Compound, Space group, System, Method, Remark, Result, experimental value
double perovskite Sr2AlTaO6, Fm-3m, "+2.4% uniaxial strain along [001], other dimensions held", HSE06, without LO-TO splitting, ω_max(Γ) 856 1/cm, -
Ru3Ti2, No. 139, -, r2SCAN, -, volumetric mass density 9.240 g/cm^3; average distance from each atom to its closest neighbor 2.599 Å; a-axis lattice constant 3.046 Å; c 15.46 Å; Ti-site bond length averaged over the 8 nearest neighbours 2.620 Å, -
Sc3InN4, I4/mmm, -, HSE06, -, calculated band gap E_g 1.62 eV, -
MoP, P-6m2, +3% biaxial strain in the (11-20) plane, PBEsol, -, volume 14.7 Å3/atom, unstrained MoP (P-6m2): volume 14.35 Å³/atom (diffraction)
Ag4Al3, Immm, -1% biaxial strain in the (001) plane, r2SCAN, without LO-TO splitting, ω_max(Γ) 286 1/cm, -
HgSeTe3Zn3, No. 38, -, r2SCAN, without LO-TO splitting, ω_max(Γ) 177 1/cm, -
Nb5Cr, Cmmm, at 5 GPa, r2SCAN, without LO-TO splitting, ω_max(Γ) 254 1/cm, -
wurtzite aluminum nitride, -, biaxially strained by -2.4% in the (11-20) plane, HSE06+BSE, -, RI at 589 nm (incl. excitons) 2.193, unstrained AlN (P63mc): refractive index 2.15 (infrared)
AlBi2In, No. 160, -, HSE06, -, calculated band gap E_g 0.00 eV, -
In4AlP5, Imm2, -, PET-OMAD-S (machine-learned potential), -, volume 24.3 Å3/atom, -
AuInNi, No. 74, -, PBEsol, -, elastic Debye temperature θ_D 266.5 K, -
MgBeSi2As4, I-4, -, PET-MAD-S 1.6 (machine-learned potential), -, elastic tensor component C44 54.63 GPa; Poisson's ratio (Hill) 0.248; longitudinal sound speed in the polycrystalline material 5.661 km s⁻¹; transverse sound velocity v_t of the polycrystalline aggregate 3.279 km s⁻¹; elastic Debye temperature θ_D 391.5 K, -